Calculated properties

Q: What does SevenNet-0 (machine-learned potential) give for MgSnPb3Se3Te2 in Cm?
A: The frequency of the highest optical mode at Γ in the computed cell is 207.2 cm^-1.

Task: estimate the LDA result for a sheet of Janus PtSSe in P3m1 (2 layers) (remark: doubtful).
Answer: IP 5.8 eV

Task: estimate the GGA-PBE result for HgAs2O6(11-20) surface in P-31m (film thickness 9.9 Å).
Answer: surface formation energy 0.4 J/m^2

Q: What does GGA-PBEsol give for a neutral H interstitial in Rb3CuO2 in P21/c (24-atom cell) (remark: doubtful: the moment doesn't fit the electron count, so bands are partly filled on this k-mesh)?
A: The M_tot per cell is 0.833 μ_B and the highest spin magnetic moment among all atomic sites is 0.037 μ_B.

Task: estimate the LDA result for ordered ZrBr2.5Cl1.5 in P1.
Answer: E_mix (ref. ZrCl4 and ZrBr4, both P2/c) 2.633 meV atom⁻¹

Task: estimate the GGA-PBEsol result for BaSr2Ti2SnO9 in P3m1.
Answer: volume 13 Å³ per atom

Q: What does RPBE give for the (010) surface of GaNbO4 in Cmmm (6.7 Å film)?
A: The IP is 7.0 eV.

Task: estimate the r²SCAN+D3(BJ) result for ordered NbWS2.5TeSe0.5 in Pm.
Answer: volume 21 Å³ per atom

Task: estimate the WC result for Hf2ZrC3 in P-3m1.
Answer: density of states within about 0.2 eV of the Fermi energy 0.143 states/eV per atom

Q: What does HSE06@PBE give for a 2D sheet of ordered WS0.5Se1.5 in P2/m (thickness of 2 layers)?
A: The IP is 5.4 eV.

Experiment gives FeB (Pnma) a work function of 3.6 eV.
Task: estimate the LDA result for FeB(001) surface in Cmcm (film thickness 8.9 Å).
Answer: work function Φ 5.4 eV

When PdSi (Pnma) is measured, the volume is 14.65 Å³/atom (diffraction).
Task: estimate the GGA-PBEsol result for orthorhombic PdSi.
Answer: volume 15 Å³ per atom

Q: What does GGA-PBEsol give for YSc2GaN4 in I4/mmm?
A: The cell length a is 4.601 angstrom, the c lattice constant is 8.824 angstrom, the ρ_calc is 5.414 g/cm³, the ⟨d_NN⟩ is 2.173 angstrom and the mean Ga–neighbor distance (6 nearest neighbors) is 2.229 angstrom.

Q: What does PET-MAD-S 1.6 (machine-learned potential) give for Ir3Te5Se in Cm?
A: The volume is 24 Å³ per atom.

Q: What does r²SCAN give for a neutral Ga-on-In antisite (6-fold site) in InGaO3 in Cm (30-atom cell, from the pure elements)?
A: The formation energy is -0.6 eV.

Task: estimate the GGA-PBEsol result for ordered La3In4I0.5Cl0.5 in I4/m.
Answer: ρ_calc 7.173 g/cm³, ⟨d_NN⟩ 2.972 angstrom, cell length a 8.647 angstrom, c lattice constant 11.85 angstrom, mean Cl–neighbor distance (6 nearest neighbors) 3.067 angstrom and mean I–neighbor distance (6 nearest neighbors) 3.247 angstrom

Task: estimate the PBE0@PBE result for ordered Na0.5Li0.5NbO3 in R3.
Answer: calculated E_gap 6.7 eV

Task: estimate the HSE06@PBE result for a 2D sheet of YCl3 in C2/m (1-layer).
Answer: calculated minimum direct energy gap 6.639 eV

Task: estimate the GGA-PBE result for ordered Sn0.25Si0.75(010) surface in Fmm2 (19.2 Å slab, dangling bonds saturated with H).
Answer: IP 4.3 eV

Measurements on BaSi2 (Pnma) find a formation enthalpy of -140 kJ/mol (powder, Knudsen effusion vapour pressures).
Task: estimate the RPBE result for BaSi2 in I41/amd (remark: doubtful: it includes the strain energy of another functional's geometry).
Answer: E_f -0.3 eV atom⁻¹

Measurements on Fe (Im-3m) find a work function of 4.81 eV ((111) face).
Q: What does GGA-PBEsol give for Fe(111) surface in Fm-3m (film thickness 3.9 Å) (remark: doubtful)?
A: The work function Φ is 5.2 eV.

Task: estimate the GGA-PBEsol result for a neutral indium-site vacancy (VIn) (site 2 of 3) in ordered In0.5Al0.5As in P1 (24-site supercell, all Δμ = 0 relative to the elemental phases).
Answer: formation energy 3.1 eV

Q: What does GGA-PBE give for the (010) surface of W3SiGe5 in Fmm2 (14.1 Å film)?
A: The work function Φ is 4.4 eV.

Task: estimate the GGA-PBE result for the (11-20) surface of WMoN2 in P3m1 (4.4 Å film).
Answer: density of states within about 0.2 eV of the Fermi energy 0.490 states/eV per atom